First-principles data

[HSE] TiNbMoAl (P4mm): volume = 16.3 Å³ per atom
[EAM (force field)] WCu5 (R32): volume = 12.6 Å³ per atom
[r2SCAN+D3(BJ)] Ga2Te3 (I41md), +1.5% biaxial strain in the (001) plane, other dimensions held: theoretical band gap = 1.36 eV [experimental value: unstrained Ga2Te3 (F-43m): band gap 1.1 eV (298 K)]
[MS-B86bl] Pb₄ZnS₃Se₂ (R3m): hole mass (harmonic mean over directions) = 0.766 m_e
[HSE] strontium metaborate (Cccm) (remark: without LO-TO splitting): highest zone-center phonon frequency = 1264 cm⁻¹
[optB88-vdW] LaBS₃ (C2/m): volume = 19.7 Å³ per atom
[PBE0] rocksalt cadmium(II) sulfide: theoretical smallest direct gap = 3.211 eV [experimental value: CdS (P63mc): band gap 2.42 eV]
[r²SCAN] In₂S₂Se (Immm): theoretical smallest direct gap = 0.911 eV
[MACE-MPA-0 (machine-learned potential)] ZrGa₂ (Cmcm): volume = 18.3 Å³ per atom [experimental value: ZrGa2 (Cmmm): volume 17.69 Å³/atom (diffraction)]
[GGA-PBEsol] CsNaMg2SbAs (Imm2) (remark: doubtful): static dielectric constant = 15.2
[r²SCAN] MnCoSi4 (P4/mmm), on the lattice of MnOsSi4 (remark: without LO-TO splitting): highest zone-center phonon frequency = 474 cm⁻¹
[GGA-PBEsol] ZnV₄GaC₂ (P6̄m2), using the MgV₄GaC₂ cell parameters: resistivity from phonons at 300 K (in the basal plane) = 32.79 μΩ cm, resistivity from phonons at 300 K (along c) = 93.27 μΩ cm, electron-phonon coupling constant λ = 0.342, electrons' mean free path at 300 K = 5.454 nm
[GGA-PBEsol] scheelite-type BaMoO4 (I41/a), +0.8% uniaxial strain along [100]: static dielectric constant = 10.2 [experimental value: unstrained BaMoO4 (I41/a): static permittivity 9.84 (microwave dielectric measurement)]
[r²SCAN] CaLaNi₂Si₄ (Amm2), (100) biaxial strain, ε_∥ = +3%, ε_⊥ = 0: mean distance to the nearest neighbour = 2.552 Å, shortest distance from Si to its first shell of neighbours = 2.315 Å, longest distance from Si to its first shell of neighbours = 2.472 Å
[GGA-PBEsol] Mg₃STe₂ (P3̄m1), +1% isotropic strain within the (101̄0) plane (remark: without LO-TO splitting): highest zone-center phonon frequency = 299 cm⁻¹
[r²SCAN] chalcopyrite ZnSnP2 (I-42d), +2.4% biaxial strain in the (100) plane: volume = 23.1 Å³ per atom